Task: estimate the r2SCAN meta-GGA result for Zr2TiRh (P4/mmm).
Answer: enthalpy of formation -0.41 eV/atom

Q: What does r2SCAN meta-GGA give for Ga2 O3 (R3m) (-0.5% biaxial strain in the (0001) plane)?
A: The strain energy E_s is 0.912 meV per atom and the average in-plane stress (tensile positive) is -2.638 GPa.

Q: What does r2SCAN meta-GGA give for As1 Cu1 S1 (P-3m1) (-0.8% biaxial strain in the (10-10) plane)?
A: The density of states N(E) averaged over approximately E_F ± 0.2 eV is 0.261 states/eV per atom, the strain energy E_s is 0.769 meV per atom and the average in-plane stress (tensile positive) is -0.893 GPa.

Task: estimate the SevenNet-l3i5 (machine-learned potential) result for Si4GeSn3 (Cm) (-2% uniaxial strain along [100]).
Answer: strain energy E_s 2.361 meV per atom and longitudinal stress in uniaxial tension (+) or compression (−) -1.446 GPa

Task: estimate the DFT (PBEsol) result for Ta2W2Nb (I4mm).
Answer: bulk modulus 242 GPa

Q: What does WC give for RbAsCl3F (P1) (remark: doubtful)?
A: The hole effective mass (harmonic mean over directions) is 2.279 m_e.

Task: estimate the HSE06 hybrid DFT result for Cu1 Ga1 Ni1 Sr1 (R3m).
Answer: mean atomic volume 20.3 Å³ per atom

Task: estimate the HSE06 hybrid DFT result for double perovskite Sr2AlTaO6 (Fm-3m) (-2.4% uniaxial strain along [001]).
Answer: calculated electronic band gap 5.17 eV

Q: What does DFT-LDA give for Rb2RuO2Cl4 (I4/mmm) (remark: without LO-TO splitting)?
A: The highest optical phonon frequency at Γ is 917 cm-1.

Task: estimate the HSE06 hybrid DFT result for Ga1 O12 Sc6 Y1 (R-3).
Answer: mean atomic volume 12.0 Å³ per atom

Task: estimate the r2SCAN+rVV10 result for Br2 Mo1 O2 (Cc).
Answer: mean atomic volume 22.4 Å³ per atom

Task: estimate the optB88-vdW result for La1 O6 P1 Ra2 (Fm-3m).
Answer: mean atomic volume 14.5 Å³ per atom

Task: estimate the SevenNet-l3i5+D3(BJ) (machine-learned potential) result for Ga1 Li1 S2 (I-42d).
Answer: mean atomic volume 19.4 Å³ per atom
In experiments on Ga1 Li1 S2 (Pna21), the volume is 20.01 Å³/atom (diffraction).

Task: estimate the r2SCAN meta-GGA result for Al1 Ni2 Ta1 (Immm).
Answer: density of states N(E) averaged over approximately E_F ± 0.4 eV 0.582 states/eV per atom and highest phonon frequency at q = 0 for the cell used in the calculation 319.1 cm-1

Q: What does HSE06 hybrid DFT give for Hf1 S4 Sr2 (I4/mmm) (on the lattice of Ba2HfS4)?
A: The calculated minimum direct band gap is 1.878 eV.

Task: estimate the vdW-DF3-opt1 result for Al3 Ir2 La1 (P6/mmm).
Answer: density of states N(E) averaged over approximately E_F ± 0.2 eV 0.605 states/eV per atom

Task: estimate the r2SCAN meta-GGA result for Mg5 S1 Se1 Te3 (R3m).
Answer: calculated minimum direct band gap 2.326 eV

Task: estimate the r2SCAN meta-GGA result for Cu3 N6 Ti1 Zr2 (C2/m).
Answer: mass density 6.337 g/cc, ⟨d_NN⟩ 1.977 Å, cell parameter a 5.446 Å, unit-cell parameter b 9.847 Å, unit-cell edge length c 5.017 Å and lattice parameter β (conventional cell) 100.3 degrees

Q: What does MACE-MPA-0 (machine-learned potential) give for Al3 As1 Bi4 In2 (R3m)?
A: The lowest q = 0 optical phonon frequency ν_opt (minus sign if imaginary) is 19.01 cm-1.

Q: What does PBEsol+D3(BJ) give for zinc-blende BP (F-43m) (+4.5% shear strain between [110] and [001])?
A: The lowest q = 0 optical phonon frequency ν_opt (minus sign if imaginary) is 805.7 cm-1.

Task: estimate the r2SCAN meta-GGA result for C2 Cr1 Mo1 Ta1 V1 (P4mm) (+2% uniaxial strain along [110]) (remark: without LO-TO splitting).
Answer: highest optical phonon frequency at Γ 714 cm-1

Q: What does DFT (PBEsol) give for Ge1 Te2 (Fdd2) (+3% biaxial strain in the (001) plane)?
A: The mean atomic volume is 36.6 Å³ per atom.

Task: estimate the HSE06 hybrid DFT result for Cd4O3S (I-42m) (at 12 GPa).
Answer: calculated electronic band gap 1.34 eV

Task: estimate the evGW0@r2SCAN result for Ba2 Ca2 Ge1 Se8 Si1 (Pm) (on the lattice of Ba2Ca2SiGeS8).
Answer: calculated minimum direct band gap 3.249 eV